Ti4NiGaN2 [P-6m2, hexagonal], (11-20) facet, d_slab = 7.4 Å / LDA / calculated band gap E_g: 0.00 eV
FeNi4Zn3 [P4/mmm, tetragonal] / LDA (VWN) / density of states N(E) averaged over approximately E_F ± 0.4 eV: 0.580 states/eV per atom / spin polarization P close to the Fermi level: -29.09 % / largest single-site spin moment (m_max): 2.592 Bohr magnetons
K5CuBi2 [R-3m] / PET-OMat-S (machine-learned potential) / average volume per atom: 39.0 Å³/atom
GaAl5As3Sb3 [Pmm2, orthorhombic], phosphorus substitutional on antimony (site 3 of 3), site fraction 1/6 / GGA-PBEsol / calculated largest energy gap near the Fermi level: 0.763 eV / calculated energy gap between occupied and unoccupied states: 0.763 eV
BaCu2O2 [I41/amd], Cs substituting for Ba, 1 in 6 / GGA-PBEsol (remark: doubtful: it includes the strain energy of another functional's geometry) / substitutional energy: 2.65 eV
Al2In2NPAs2 [Pmm2, orthorhombic] / r²SCAN / average volume per atom: 21.0 Å³/atom
SiO2, (10-11) film, t ≈ 14 Å, outermost O atoms replaced with S / r²SCAN / calculated minimum vertical band gap: 1.627 eV
Fr2LaAgBr6 [Fm-3m, cubic], neutral native bromine interstitial, supercell of 40 atoms / r2SCAN+D3(BJ) (remark: doubtful) / total spin moment per cell: 0.500 Bohr magnetons / largest single-site spin moment (m_max): 0.189 Bohr magnetons
Ba2NbO4 [I4/mmm, tetragonal] / GGA-PBEsol / average volume per atom: 15.8 Å³/atom
Ca2AlTaO6 [P21/c], (010) surface, 8.1 Å film / HSE06 / average nearest-neighbor distance ⟨d_NN⟩: 1.949 Å / extent of the slab's atomic coordinates along the surface normal: 7.369 Å / minimum nearest-neighbour distance: 1.752 Å
KCrO2 [P6_3/mmc, hexagonal], (11-20) facet, d_slab = 6.1 Å / r2SCAN+rVV10 (remark: not the ground state) / largest single-site spin moment (m_max): 2.582 Bohr magnetons
Lu2Si2O7 [P2_1/m, monoclinic], neutral oxygen vacancy (site 3 of 5), supercell of 44 atoms / HISS / calculated largest energy gap near the Fermi level: 6.194 eV / calculated energy gap between occupied and unoccupied states: 6.194 eV [measured: undoped Lu2Si2O7 (C2/m): optical gap = 7.15 eV (10 K, exciton peak in synchrotron VUV luminescence excitation)]